Simulation summary

[r2SCAN] LaY2CoNiZnSi5S [Pmmn]: mean atomic volume = 17.4 Å^3/atom
[r2SCAN] ErSiBO5 [No. 14]: mean atomic volume = 10.3 Å^3/atom
[HSE06+D3] HgCdZnS3HCl [No. 2]: mean atomic volume = 21.7 Å^3/atom
[r2SCAN+rVV10] Al2Cd2Ti7C4 [No. 164]: mean atomic volume = 14.0 Å^3/atom
[r2SCAN] Ga16Hf32O [No. 121], non-spin-polarized: mean atomic volume = 19.3 Å^3/atom
[r2SCAN+D4] Ta4SbSe2 [No. 139]: mean atomic volume = 19.6 Å^3/atom
[r2SCAN] hexagonal NbB2: mean atomic volume = 9.2 Å^3/atom
[r2SCAN] NaP [P212121], no spin: mean atomic volume = 21.3 Å^3/atom [measured: NaP (P212121): volume 21.60 Å³/atom (diffraction)]